Simulation summary

CuAsSe in P-3m1 by HISS+SOC → volume 21.4 Å³ per atom [lab value: CuAsSe (Pbcn): volume = 21.29 Å³/atom (diffraction)]